First-principles data

Crystal  Space group  System  Theory  Remark  Result  observed
Al2PSb  P-4m2  -  MACE-MPA-0 (machine-learned potential)  -  ΔE_f -0.33 eV per atom  -
tetragonal MnCoNi6  P4/mmm  -  PET-OMat-S (machine-learned potential)  -  lowest ω_opt(Γ) (< 0 if imaginary) 152.1 1/cm  -
tetragonal NiSi3P4  I-42m  +1.5% (110) biaxial strain  DFT (PBEsol)  -  unit cell dimension a 5.178 Å; unit-cell parameter c 10.51 Å; density 3.146 g/cm^3; mean NN distance 2.202 Å; minimum first-shell coordination distance d_min of P 2.154 Å; longest center-to-vertex distance in the P coordination polyhedron 2.305 Å  unstrained NiSi3P4 (tetragonal famatinite type, I-42m): a = 5.155, c = 10.345 Å (300 K, powder XRD)
tetragonal Sr2SnTiO6  P4/mmm  initialized in the P4/mmm phase  DFT (PBE)  -  cell volume per atom 13.2 A^3/atom  -
CsRbSn2Cl6  P4/mmm  at 1 GPa  vdW-DF-cx  -  calculated band gap E_g 0.43 eV  -
tetragonal pentatantalum trisilicide  -  initialized in the I4/mcm phase  r2SCAN meta-GGA  doubtful: it includes the strain energy of another functional's geometry  total energy with respect to the Fmmm structure 2.98 meV atom⁻¹  -
cubic barium difluoride  Fm-3m  -  DFT (PBE)  -  cell volume per atom 21.0 A^3/atom  volume = 19.86 Å³/atom (diffraction)
rhombohedral SnHg4SeTe4  R3m  -  DFT-LDA  -  ΔE_f -0.14 eV per atom  -
In2NP  R3m  +2% biaxial strain in the (0001) plane  PET-OMAD-S (machine-learned potential)  -  cell volume per atom 20.7 A^3/atom  -
trigonal GeBi3SbTe7  P3m1  -4.5% (0001) biaxial strain  rev-vdW-DF2  -  cell volume per atom 31.6 A^3/atom  -
orthorhombic CaMgCrO4  Fmm2  -  DFT (PBE)  not the ground state  magnetic moment per atom 0.00 Bohr magnetons per atom  -
trigonal In2AlSbAs2  P3m1  +1.6% (0001) biaxial strain  DFT (PBEsol)  without LO-TO splitting  maximum zone-center phonon frequency (no LO-TO splitting) 338 1/cm  -